1. Ba2GaSe in No. 11: SOGGA mean density of states in a window of roughly ±0.4 eV centred on EF 0.655 states/eV per atom
2. Ruddlesden-Popper barium orthostannate: PBEsol+U calculated max. energy gap near EF 2.605 eV, calculated HOMO-LUMO gap 2.605 eV
3. NbMoSe3Te in No. 31, 2D slab, 2L: r2SCAN+D3(BJ) calculated band-gap energy 0.00 eV
4. KNaSmTaO5 in No. 129: r²SCAN calculated max. energy gap near EF 1.722 eV, calculated HOMO-LUMO gap 0.000 eV
5. CTa2, (11-20) thin film, thickness: approx. 8 Å: r²SCAN mean density of states in a window of roughly ±0.2 eV centred on EF 0.574 states/eV per atom
6. NaSO2Br in No. 11: HSE06 calculated band-gap energy 2.56 eV
7. CaV2O6 in C2/c, (001) surface, 5.6 Å film: r²SCAN surface energy 0.50 J m-2
8. KAcCl4 in No. 123, neutral chlorine vacancy, supercell size: 24 atoms: r2SCAN+D3(BJ) calculated max. energy gap near EF 3.941 eV, calculated HOMO-LUMO gap 0.944 eV
9. Pt4Ni3Ga in No. 139: PET-OMat-S (machine-learned potential) GH 72.43 GPa, Hill Young's modulus EH 194.6 GPa, elastic constant C11 284.8 GPa, elastic constant C12 171.8 GPa, elastic constant C13 176.2 GPa, elastic constant C33 251.5 GPa
10. MnRh2Sb in I4/mmm, (100) surface, 6.1 Å film: r2SCAN+rVV10 magnetization M 1.09 μ_B/atom
11. antimony sulfoiodide in No. 12, selenium atom occupying an iodine lattice site, 1 of 12 replaced: LDA calculated max. energy gap near EF 1.202 eV, calculated HOMO-LUMO gap 0.000 eV; vs measured: undoped SbSI (paraelectric orthorhombic Pnma): band gap 1.89 eV (single crystal, 300 K, optical absorption spectroscopy)
12. (110) radium fluoride surface in No. 225, 6.7 Å thick film: HSEsol calculated minimum direct band gap 6.622 eV
13. SrAuCuSi2 in I-4m2, (100) surface, 8.5 Å film: HSE06 calculated band-gap energy 0.00 eV
14. tavorite VPO4F, iron atom occupying a vanadium lattice site, 1 of 4 replaced: PBEsol ΔE_sub 3.36 eV
15. Pt4SSe6Te in No. 1: GFN1-xTB (tight binding) mean density of states in a window of roughly ±0.4 eV centred on EF 0.298 states/eV per atom
16. HfTaNb2S8, tellurium atom occupying a sulfur lattice site (next to 2 Nb and 1 Ta) in a sheet, 1 of 24 replaced: rMS-RPBEl (remark: doubtful: it includes the strain energy of another functional's geometry) ΔE_sub 0.80 eV
17. (101) Rh5AgIn4 surface in No. 123, 12.5 Å thick film: SG4 calculated band-gap energy 0.00 eV
18. Mg7ZnO8 in No. 47, neutral oxygen vacancy (site 3 of 4), supercell size: 32 atoms: HSE06 calculated max. energy gap near EF 3.708 eV, calculated HOMO-LUMO gap 3.708 eV
19. Ti2Ni2Al in P4/mbm, (100) surface, 10.1 Å film: HSEsol (remark: doubtful: it includes the strain energy of another functional's geometry) surface energy 2.67 J m-2
20. CuNi5Ag6Al4 in No. 42: r²SCAN theoretical density 8.323 g/cc, average nearest-neighbor distance 2.602 Å, unit-cell parameter a 8.636 Å, b 11.01 Å, c-axis lattice parameter 9.330 Å, average nearest-neighbor distance around Cu (CN = 12) 2.699 Å
21. nickel germanate in No. 227, chromium atom occupying a nickel lattice site, 1 of 8 replaced: PBEsol ΔE_sub -1.95 eV
22. SrNiCuSi in R3m, (11-20) surface, 8.1 Å film: LDA mean density of states in a window of roughly ±0.2 eV centred on EF 0.606 states/eV per atom
23. (11-20) FrYO2 surface in No. 194, 7.1 Å thick film: HISS calculated band-gap energy 3.38 eV
24. TaAu4 in No. 12, titanium atom occupying a tantalum lattice site, 1 of 6 replaced: r²SCAN mean density of states in a window of roughly ±0.4 eV centred on EF 0.629 states/eV per atom
25. (010) TiIr surface in No. 63, 8.2 Å thick film: SevenNet-l3i5 (machine-learned potential) (remark: doubtful: the cells may differ in a second way, such as a distortion that only some of them made, so their differences needn't come from the stated change) surface energy 1.48 J m-2
26. Sn3Ge2Si3 in No. 156, neutral silicon vacancy (site 3 of 3), 32-atom supercell, elemental reference states: LDA formation energy 0.04 eV
27. (010) HfNb2TiO8 surface in No. 35, 10.1 Å thick film: r²SCAN electron affinity 3.95 eV
28. SrLaRh2N2 in No. 115, carbon atom occupying a nitrogen lattice site, 1 of 8 replaced: r²SCAN unit-cell parameter a 3.808 Å, c-axis lattice parameter 7.610 Å, ⟨d⟩ from the doped site to its 2 NNs 1.837 Å, change in average atomic volume 0.603 %
29. (110) Pt3Ni surface in No. 47, 8.8 Å thick film: WC magnetization M 0.37 μ_B/atom
30. Ti2Pt2InSb in No. 122, neutral platinum vacancy, supercell size: 24 atoms: r²SCAN mean radial shift ⟨Δr⟩ of the defect's first neighbours (negative if inward) -0.105 Å, greatest distance moved by any host atom 0.198 Å
31. Pb5CdS6 in P-3m1, neutral Pb-on-S antisite (site 2 of 3), 36-atom cell: LDA (remark: doubtful: the moment doesn't fit the electron count, so bands are partly filled on this k-mesh) total magnetic moment per cell 0.676 μ_B, maximum site-projected spin moment 0.310 μ_B
32. AgRh3Ni5 in No. 42: PBEsol mean density of states in a window of roughly ±0.4 eV centred on EF 1.481 states/eV per atom, spin polarisation of the electronic states near the Fermi level -30.63 %, maximum site-projected spin moment 0.725 μ_B